DFT results

As1 Ni2 Se2 [No. 194]; r2SCAN+D3(BJ); lattice constant a 3.591 Å; lattice constant c 14.74 Å; density 7.068 g/cc; mean NN distance 2.373 Å; mean interlayer d-spacing 7.370 Å
tantalum tungsten molybdenum nitride TaW₃Mo₃N₇ [No. 8]; r2SCAN meta-GGA; lattice constant a 7.575 Å; b-axis length 2.871 Å; lattice constant c 13.17 Å
platinum telluride PtTe₅ [No. 65]; r2SCAN meta-GGA; lattice constant a 4.038 Å; b-axis length 15.47 Å; lattice constant c 6.084 Å
LaIrAl₂ intermetallic [No. 160], Co dopant on an Ir site (Co_{Ir}), 1 in every 16 substituted; r2SCAN meta-GGA; lattice constant a 4.359 Å; lattice constant c 15.99 Å; mean dopant-site bond length (CN = 7) 2.547 Å; volumetric strain based on volume per atom -0.384 %
MgSc₂Co intermetallic [No. 123]; r2SCAN meta-GGA; lattice constant a 3.193 Å; lattice constant c 7.760 Å
AuAl₇ intermetallic [No. 225], Zn dopant on an Al site (Zn_{Al}) (next to 12 Al), 1 in every 56 substituted; r2SCAN meta-GGA; lattice constant a 7.981 Å; mean dopant-site bond length (CN = 12) 2.813 Å; volumetric strain based on volume per atom -0.005 %
C1 N1 Zr6 [No. 163]; r2SCAN meta-GGA; lattice constant a 5.714 Å; lattice constant c 10.59 Å
Hf₄NiAl intermetallic [No. 97], Ga dopant on an Al site (Ga_{Al}), 1 in every 4 substituted; r2SCAN meta-GGA; lattice constant a 6.674 Å; lattice constant c 5.054 Å; mean dopant-site bond length (CN = 2) 2.542 Å; volumetric strain based on volume per atom -0.261 %
lanthanum tin bromide La₅Sn₃Br [No. 193]; r2SCAN meta-GGA; lattice constant a 9.720 Å; lattice constant c 7.019 Å; vs experimental value: a = 9.637, c = 6.931 Å
Cs3 F3 O3 Te1 [No. 146], S dopant on a F site (S_{F}), 1 in every 9 substituted; HSE06 hybrid DFT; lattice constant a 6.817 Å; lattice constant c 17.23 Å; average nearest-neighbor distance at the doped site 2.411 Å; volumetric strain based on volume per atom 4.144 %
barium hafnium titanium oxide Ba₃HfTi₂O₉ [No. 164], Ni dopant on a Ti site (Ni_{Ti}), 1 in every 4 substituted; r2SCAN meta-GGA; lattice constant a 5.696 Å; lattice constant c 6.983 Å; mean dopant-site bond length (CN = 6) 1.942 Å; volumetric strain based on volume per atom -1.774 %
ScHf₃Pt₂ intermetallic, (110)-oriented slab, thickness ≈ 8 Å, indices referred to the ordered cell; DFT (PBEsol); lattice constant a 6.491 Å; b-axis length 9.250 Å; mean NN distance 2.641 Å; thickness excluding van der Waals radii 6.991 Å
palladium cobalt germanide PdCo₂Ge₂ [No. 127]; r2SCAN meta-GGA; lattice constant a 6.825 Å; lattice constant c 2.718 Å; density 9.694 g/cc; mean NN distance 2.440 Å; min. internuclear distance 2.406 Å
palladium platinum germanide PdPtGe [No. 119]; r2SCAN meta-GGA; lattice constant a 3.997 Å; lattice constant c 6.194 Å; density 12.56 g/cc; mean NN distance 2.528 Å; min. internuclear distance 2.528 Å
Cd1 Cu2 S1 Se3 Sn1 [No. 8], Bi dopant on a Se site (Bi_{Se}) (site 2 of 2), 1 in every 12 substituted; r2SCAN meta-GGA; lattice constant a 8.147 Å; b-axis length 8.263 Å; lattice constant c 7.014 Å; mean dopant-site bond length (CN = 4) 2.727 Å; volumetric strain based on volume per atom 1.827 %
α-molybdenum diboride, K dopant on a Mo site (K_{Mo}), 1 in every 8 substituted; DFT (PBEsol); lattice constant a 3.056 Å; lattice constant c 3.291 Å; mean dopant-site bond length (CN = 12) 2.455 Å; volumetric strain based on volume per atom 2.909 %
Ti₅Pd intermetallic [No. 65]; r2SCAN meta-GGA; lattice constant a 4.411 Å; b-axis length 13.83 Å; lattice constant c 3.239 Å; density 5.813 g/cc; mean NN distance 2.731 Å; min. internuclear distance 2.716 Å
titanium molybdenum nitride TiMo₃N₄ [No. 156], C dopant on a N site (C_{N}) (site 1 of 8), with 12.5% carbon; r2SCAN meta-GGA; lattice constant a 2.857 Å; lattice constant c 22.50 Å; mean dopant-site bond length (CN = 6) 2.175 Å; volumetric strain based on volume per atom 0.482 %
tetragonal zircon BiVO4 [I41/amd]; r2SCAN meta-GGA; lattice constant a 7.304 Å; lattice constant c 6.441 Å; vs experimental value: a = 7.3, c = 6.457 Å (powder)
Cd3SSeTe [Cc]; HSE06 hybrid DFT; lattice constant a 13.13 Å; b-axis length 7.596 Å; lattice constant c 8.364 Å; density 5.370 g/cc; mean NN distance 2.617 Å; interaxial angle β in the conventional cell 121.4 deg
Hg4 Se6 Si1 [No. 9], Al dopant on a Si site (Al_{Si}), 1 in every 4 substituted; DFT (PBEsol); lattice constant a 12.85 Å; b-axis length 7.384 Å; lattice constant c 12.83 Å; mean dopant-site bond length (CN = 4) 2.372 Å; volumetric strain based on volume per atom -0.001 %
SrRuRhP2 [I-4m2], K substituting for Sr, 1 in 5; r2SCAN meta-GGA; lattice constant a 3.960 Å; lattice constant c 11.97 Å; mean dopant-site bond length (CN = 16) 3.461 Å; volumetric strain based on volume per atom 1.152 %
c-trizirconium tetranitride [No. 220], In dopant on a Zr site (In_{Zr}), 1 in every 12 substituted; r2SCAN meta-GGA; lattice constant a 6.790 Å; mean dopant-site bond length (CN = 8) 2.419 Å; volumetric strain based on volume per atom 0.613 %
monoclinic Nb₆C₅, vanadium dopant on a Nb site (site 1 of 2), 1 in every 18 substituted; r2SCAN meta-GGA; lattice constant a 5.481 Å; b-axis length 9.437 Å; lattice constant c 5.469 Å; mean dopant-site bond length (CN = 5) 2.139 Å; volumetric strain based on volume per atom -0.987 %
hafnium tantalum niobium nitride Hf₄TaNb₃N₈ [No. 6]; r2SCAN meta-GGA; lattice constant a 7.616 Å; b-axis length 3.054 Å; lattice constant c 7.652 Å
chalcopyrite MgSiAs2 [I-42d], Ga substituting for Mg, 1 in 16; r2SCAN meta-GGA; lattice constant a 5.906 Å; lattice constant c 10.71 Å; mean dopant-site bond length (CN = 4) 2.549 Å; volumetric strain based on volume per atom -0.191 %
hafnium rhodium arsenide HfRhAs [No. 62], Ga dopant on an As site (Ga_{As}), 1 in every 8 substituted; r2SCAN meta-GGA; lattice constant a 6.554 Å; b-axis length 3.911 Å; lattice constant c 7.591 Å; mean dopant-site bond length (CN = 9) 2.663 Å; volumetric strain based on volume per atom 0.232 %
BaAuSn [Imm2]; r2SCAN meta-GGA; lattice constant a 4.989 Å; b-axis length 8.258 Å; lattice constant c 8.556 Å
cadmium mercury zinc sulfide Cd₃Hg₂ZnS₆ [No. 156]; r2SCAN meta-GGA; lattice constant a 4.105 Å; lattice constant c 20.25 Å
AgSnCl3 [R-3]; HSE06 hybrid DFT; lattice constant a 7.347 Å; lattice constant c 18.32 Å; density 3.873 g/cc; mean NN distance 2.673 Å; min. internuclear distance 2.665 Å
rock-salt hafnium(III) nitride [No. 225], Cd dopant on a Hf site (Cd_{Hf}), with 6.25% cadmium; r2SCAN meta-GGA; lattice constant a 4.540 Å; mean dopant-site bond length (CN = 6) 2.331 Å; volumetric strain based on volume per atom 0.966 %
Hf₂Pt₂GaBi intermetallic, (110)-oriented slab, slab thickness of about 9 Å; DFT (PBEsol); lattice constant a 7.686 Å; b-axis length 7.686 Å; mean NN distance 2.618 Å; thickness excluding van der Waals radii 7.436 Å